{"compound": "Al4P3As", "space_group": "Pm", "method": "DFT (LDA)", "calculated energy band gap [eV]": 1.32}
{"compound": "Sr2HfSnO6", "space_group": "I4/m", "system": "-3% biaxial strain in the (001) plane", "method": "HSE06@PBE", "calculated energy band gap [eV]": 6.41}
{"compound": "rhombohedral Pb2HfSnO6", "space_group": "R3m", "method": "DFT (PBE)", "calculated energy band gap [eV]": 2.99}
{"compound": "WTe2", "system": "sheet, -0.8% biaxial strain in its plane", "method": "PBE0@PBE", "calculated energy band gap [eV]": 2.35}
{"compound": "hexagonal InGaN2", "space_group": "P63mc", "system": "at 8 gigapascals", "method": "DFT (PBE)", "calculated energy band gap [eV]": 0.24, "experimental value": "In0.5Ga0.5N (alloy, wurtzite, P63mc): band gap = 1.75 eV (film, 295 K, optical absorption)"}
{"compound": "monoclinic Sc2BiFeO6", "space_group": "Cm", "method": "DFT (LDA)", "calculated energy band gap [eV]": 0.85}
{"compound": "RbKCl2", "space_group": "P4/mmm", "system": "+1.5% uniaxial strain along [100]", "method": "GW (G₀W₀@PBE)", "calculated energy band gap [eV]": 7.64}
{"compound": "rock-salt YbSe", "space_group": "Fm-3m", "method": "DFT (r2SCAN)", "calculated energy band gap [eV]": 0.00, "experimental value": "optical gap = 1.5 eV (optical absorption)"}
{"compound": "hexagonal ReRu9", "space_group": "P-6m2", "method": "WC", "calculated energy band gap [eV]": 0.00}
{"compound": "Cr3Se4", "system": "2D sheet, uniaxial ε = +1% along the shortest lattice translation", "method": "PW91", "calculated energy band gap [eV]": 0.00}
{"compound": "rhombohedral Sc3LaO6", "space_group": "R3", "system": "cell parameters taken from Sc3InO6", "method": "GW (G₀W₀@PBEsol)", "calculated energy band gap [eV]": 6.47}
{"compound": "monoclinic RuCo2NiSi8", "space_group": "P2/m", "system": "+1% biaxial strain parallel to (001), zero out-of-plane strain", "method": "DFT (PBEsol)", "calculated energy band gap [eV]": 0.00}